DFT results

Q: What does r²SCAN give for Sn2NiCu5 in Amm2, #38 (biaxially strained by -3% in the (010) plane)?
A: The volume is 13.6 Å³ per atom.

In the lab, MgKF3 (Pm-3m) shows a volume of 12.70 Å³/atom (diffraction).
Task: estimate the PBE+D3(BJ) result for cubic perovskite MgKF3.
Answer: volume 13.0 Å³ per atom

Q: What does GGA-PBE give for Fe4Cr2YGe6 in Cmcm, #63?
A: The volume is 14.3 Å³ per atom.

Experiment gives BN (F-43m) a volume of 5.91 Å³/atom (diffraction).
Q: What does LDA give for BN in P-6m2?
A: The volume is 8.6 Å³ per atom.